Calculated properties

formula, space group, observed, method, result
cubic ordered GaAs0.75P0.25, #215, "GaAs0.75P0.25 (alloy, F-43m): band gap = 1.72 eV (film, photoluminescence)", DFT-HSE06, calculated minimum direct energy gap 1.67 eV; calculated band gap in the presence of spin-orbit coupling 1.57 eV
rhombohedral CaNbF6, #166, -, DFT-HSE06, calculated minimum direct energy gap 2.36 eV
Sb2AsS2, C2/m, -, DFT-HSE06, calculated minimum direct energy gap 0.85 eV; calculated band gap in the presence of spin-orbit coupling 0.60 eV
monoclinic Pb5Zr3Ti2O15, #8, -, DFT-HSE06, calculated minimum direct energy gap 3.88 eV; calculated band gap in the presence of spin-orbit coupling 3.64 eV; density 7.92 g cm⁻³; decomposition energy (negative if stable) 42 meV per atom